Calculated properties

formula & symmetry & system & theory & remark & net magnetic moment [μB/atom] & measured \\
\hline
Co$_2$FeAl & Cmmm & Cmmm order with 67% unlike pairs & DFT-PBE & - & 1.2 & Co2FeAl (Fm-3m): saturation moment per atom = 1.175 μB (polycrystal, 10 K, M-H loop) \\
ordered Mg$_{0.5}$Cd$_{0.5}$CuO$_2$ & Pm & Pm order with 46% unlike pairs & DFT-PBEsol & - & 0.2 & - \\
ScFeGe & P-62m & - & DFT-PBE & doubtful & 0.6 & - \\
B1 iron(II) oxide & - & +4.5% uniaxial strain along [111] & DFT-PBEsol & - & 2.0 & - \\
RbCoTa$_2$O$_7$ & Pmma & - & PBE+U & - & 0.2 & - \\
VReSe$_4$ & P-6m2 & - & rev-vdW-DF2 & - & 0.2 & - \\
Fe3Pt2Ni5 & C2/m & - & DFT (LDA) & - & 1.2 & - \\
La$_2$CoZrO$_6$ & P4/mmm & - & PW91+U & - & 0.3 & - \\
Sr$_2$ZrVO$_6$ & P4/mmm & +4.5% biaxial strain in the (001) plane, other dimensions held & DFT-HSE06 & - & 0.1 & - \\
FeCoSb$_4$ & P2/m & - & DFT-PBEsol & - & 0.1 & - \\
HgV$_2$P$_4$O$_{14}$ & P-1 & - & DFT-r2SCAN & - & 0.2 & - \\
Fe$_3$Co$_3$Ni$_2$ & Pmmm & at 6 GPa & DFT-PBEsol & - & 1.6 & - \\
ZrTi2CrC4 & C2/m & +1% biaxial strain in the (001) plane & DFT-PBEsol & - & 0.2 & - \\
ilmenite TiFeO$_3$ & R-3 & - & PBE+U & - & 0.8 & - \\
Sb$_2$V$_2$P$_3$Cl$_3$ & Pmm2 & at 2 GPa & DFT-PBE & - & 0.4 & - \\
Ti3VO6 & Pm & - & SCAN & - & 0.0 & - \\
ilmenite-type CoMnO$_3$ & - & +1.6% biaxial strain in the (0001) plane & DFT-PBEsol & not the ground state & 1.2 & unstrained CoMnO3 (ilmenite, R-3): saturation moment per atom = 0.14 μB (approximate, per formula unit) \\
RuHfPb$_2$O$_6$ & C2/m & - & DFT-PBE & - & 0.2 & - \\
Mn$_3$Pt & Pm-3m & - & DFT-PBE & not the ground state; doubtful & 0.6 & - \\
FeCl3 & - & sheet & revTPSS & - & 0.0 & - \\
Mo$_2$Fe$_2$N & P4/mmm & - & DFT-r2SCAN & - & 0.7 & - \\
L12 MnNi$_3$ & Pm-3m & - & DFT-PBEsol & - & 1.1 & saturation moment per atom = 1.1 μB (Cu3Au type, 0 K, ordered state) \\
ScMnO$_3$ & P6$_3$/mmc & - & DFT-r2SCAN & - & 0.8 & - \\
La3TiAl2O9 & P4/mmm & +1% biaxial strain in the (001) plane & DFT-PBE & - & 0.0 & - \\
HCrO2 & Pnma & - & DFT-r2SCAN & - & 0.8 & - \\
RuFeGa$_2$ & P4/mmm & at 6 GPa & PW91 & doubtful & 0.3 & - \\
VS2 & Pa-3 & - & DFT-PBE & - & 0.5 & - \\
MnCo$_3$ & P-6m2 & - & DFT-PBEsol & doubtful & 0.6 & Co0.75Mn0.25 (alloy, Fm-3m): saturation moment per atom = 0.5 μB (magnetisation) \\
FeAlO$_3$ & R32 & at 2 GPa & DFT-r2SCAN & - & 0.0 & FeAlO3 (orthorhombic, Pna21) at ambient pressure: saturation moment per atom = 0.08 μB (powder, approximate, spontaneous magnetization per Fe) \\
NaV$_2$O$_5$ & Cmcm & - & r2SCAN0 & - & 0.1 & - \\
EuAl$_2$Si$_2$ & P-3m1 & - & DFT (LDA) & - & 1.4 & saturation moment per atom = 1.4 μB (single crystal, in a saturating field, 2 K, SQUID magnetisation) \\
NiZnO$_2$ & P-4m2 & - & DFT-r2SCAN & not the ground state & 0.0 & - \\